Task: estimate the r²SCAN0 result for monoclinic LuLaH2O2S2 (Pm).
Answer: computed E_gap 4.71 eV

Task: estimate the WC result for hexagonal AgMo4GeC2 (P-6m2).
Answer: computed E_gap 0.00 eV

Q: What does MGGAC give for orthorhombic AgNaO2 (Pmmm)?
A: The computed E_gap is 0.88 eV.

Q: What does HISS give for orthorhombic Ni2NbTaSi2 (Pmn21) (at 12 GPa)?
A: The computed E_gap is 0.00 eV.

Task: estimate the DFT-PBEsol result for hexagonal ScInO3 (P63/mmc).
Answer: computed E_gap 2.30 eV

Task: estimate the r²SCAN+D3(BJ) result for hydrogen bromide phase III.
Answer: computed E_gap 5.26 eV

Task: estimate the TPSSh result for orthorhombic Lu2Ba2O5 (Ima2).
Answer: computed E_gap 3.40 eV

Task: estimate the DFT (LDA) result for orthorhombic ScNbO4 (scandium niobate) (Cmmm).
Answer: computed E_gap 2.10 eV
When ScNbO4 (P2/c) is measured, the optical gap is 4.8 eV (from a fit with excitons, not a Tauc plot, at room temperature, by diffuse reflectance, on a powder).